Calculated properties

PBE0 gives BaGaO(BO₃) [P3, No. 143] a calculated Eg (direct) of 6.31 eV and a density of 4.58 g/cc.
DFT (r2SCAN) gives KHgBi [F-43m] a calculated VBM–CBM gap of 0.00 eV.
Experiment gives CaCN2 (R-3m) a volume of 14.54 Å³/atom (diffraction). DFT (r2SCAN) gives CaCN₂ [R3̄m, No. 166] an atomic volume of 14.5 Å3/atom.
DFT (r2SCAN) gives HfTa₁₅O₃₅ [Pm, No. 6] a heat of formation of -2.95 eV/atom.